DFT-PBEsol predicts that Ti2Pb3C3Sn2 [#160] has a net magnetic moment μ of 0.22 μB/atom. DFT-PBEsol predicts that α-quartz BeF2 [P3121] has a theoretical band gap of 8.38 eV. PET-OMat-S (machine-learned potential) predicts that NaLiTa2O6 [#155] (uniaxial [1-100] strain of +1.5%) has a volume of 11.7 A^3/atom. AM05 predicts that Zn2HfSnO6 [#146] (sheared by +4.5% between the [0001] and [11-20] axes) has an effective mass of electrons of 0.28 m₀. PET-OMat-S (machine-learned potential) predicts that HfTaAl3C4 [#187] has an E_f of -0.43 eV/atom. AM05 predicts that Ta3NiSi4 [#6] has an electronic DOS in a window of about ±0.2 eV centered on the Fermi energy of 0.436 states/eV per atom. DFT-PBEsol gives BeS2 [#66] (+3% isotropic strain within the (001) plane) (remark: doubtful) an average ε_∞ of 7.434 and an isotropically averaged refractive index n(λ → ∞) of 2.727. vdW-DF2 predicts that SiC (carborundum) [#194] (at 4 GPa) (remark: without LO-TO splitting) has a highest Γ-point phonon frequency of 987 cm^-1. As measured, SiC (3-layer polytype, F-43m) at ambient pressure has a highest zone-centre phonon of 795 cm⁻¹ (Raman). HSE06@PBE predicts that Sb2AlGaN4 [#6] has a theoretical E_g (direct) of 1.322 eV. TPSS predicts that FePtNi6 [Pmm2] (-1.5% biaxial strain in the (001) plane, other dimensions held) has a net magnetic moment μ of 0.88 μB/atom. SCAN predicts that Ga8P3As5 [#38] has a theoretical E_g (direct) of 1.298 eV. PET-OMAD-S (machine-learned potential) gives YCoGa5 [#123] (+3% isotropic strain within the (001) plane) a volume of 17.3 A^3/atom. DFT-PBEsol predicts that Ga3Al2Sb5 [#44] has a theoretical E_g (direct) of 0.520 eV. As measured, Al0.4Ga0.6Sb (alloy, F-43m) has a band gap of 1.16 eV (300 K, cast ingot, p-type 8.6e17 to 2.8e18 cm-3, optical). DFT-PBE gives Ba2InVO6 [#123] (remark: doubtful: it includes the strain energy of another functional's geometry) an E_f of -2.51 eV/atom. GFN1-xTB (tight binding) gives Ga4BAs5 [#160] an elastic tensor component C44 of 29.51 GPa. DFT-PBEsol gives Ba3SrSi8 [#65] an E_f of -0.39 eV/atom. DFT-PBEsol predicts that rock-salt zirconium(III) nitride [#225] has a unit-cell parameter a of 4.552 Å, a mass density of 7.410 g cm⁻³, a mean NN distance of 2.276 Å, a shortest N–neighbor distance in the first coordination shell of 2.276 Å and a maximum first-shell bond length around nitrogen of 2.276 Å. In the lab, it shows a = 4.576 Å (cubic, combustion-synthesized powder) and a density of 7.09 g/cm³ (fcc). DFT-PBE gives NbSi4C3Ge2 [#156] (at 3 GPa) an electronic DOS in a window of about ±0.2 eV centered on the Fermi energy of 0.373 states/eV per atom. HSEsol gives tausonite (strontium titanium oxide) (uniaxial [110] strain of +2%) a theoretical E_g (direct) of 3.511 eV. Experimentally, unstrained SrTiO3 (Pm-3m) has a smallest direct gap of 3.74 eV (photoelectrolysis quantum efficiency). GW (G0W0 from PBE) predicts that AgI (silver monoiodide) [#225] has a theoretical band gap of 1.32 eV. Experimentally, AgI (wurtzite, P63mc) has a band gap of 2.8 eV (300 K). DFT (LDA) predicts that MgZnO2 [#156] (-2% isotropic strain within the (0001) plane) has a volume of 11.3 A^3/atom. DFT-r2SCAN predicts that Mg2CdIn2SiO8 [#8] (+0.8% isotropic strain within the (001) plane) has a volume of 12.0 A^3/atom. DFT-PBEsol gives a 2D slab of VOBr (vanadium(III) oxide bromide) a work function of 4.93 eV. SevenNet-0 (machine-learned potential) predicts that TaMnRuAl [F-43m] has a lowest optical-branch frequency at the BZ center (negative for an imaginary mode) of 124.2 cm^-1. DFT-PBEsol gives AgCo2Sn [#216] a net magnetic moment μ of 0.72 μB/atom. DFT (LDA) gives Fe5Pt3Ni2 [#10] (remark: doubtful) an electronic DOS in a window of about ±0.2 eV centered on the Fermi energy of 0.800 states/eV per atom and a spin polarization around the Fermi energy of -20.54 %. DFT (LDA) predicts that AgInAsCl [#156] (remark: without LO-TO splitting) has a highest Γ-point phonon frequency of 244 cm^-1. DFT-PBEsol gives CdBe3S4 [#156] a theoretical E_g (direct) of 1.798 eV. DFT-PBE predicts that MgCaO2 [#166] (+2% isotropic strain within the (11-20) plane) has a volume of 12.3 A^3/atom. DFT-PBEsol predicts that Ba2ZrTiO6 [Fm-3m] (+1.5% uniaxial strain along [110], other dimensions held) has a strain energy of 2.838 meV per atom and an axial stress under uniaxial loading (tensile positive) of 4.442 GPa. DFT-PBE predicts that Y2GeSiO7 [#8] (+1% isotropic strain within the (010) plane) has a maximum first-shell bond length around germanium of 1.775 Å and a (010) out-of-plane strain of -1.075 %. rSCAN predicts that TiMoRu3Ni3 [#99] (remark: doubtful: it includes the strain energy of another functional's geometry) has an E_f of -0.19 eV/atom.